Calculated properties

formula	space group	system	method	result	observed
β-lanthanum metal	-	(111) facet	r2SCAN	γ_surf 0.7 J/m²	-
CdSn4Se5	P3m1	-	HSE06	calculated bandgap energy 0.6 eV	-
SnS2 (stannic sulfide)	No. 227	-	HSE06	calculated bandgap energy 2.0 eV	SnS2 (2H): band gap 2.18 eV
MgTe (magnesium telluride)	No. 129	-	HSE06	calculated direct band gap 2.58 eV; bandgap calculated with spin–orbit coupling (SOC) 2.38 eV	MgTe (F-43m): band gap 3.5 eV (quoted in the Experimental column of Table 1); MgTe (phase not stated): band gap 3.49 eV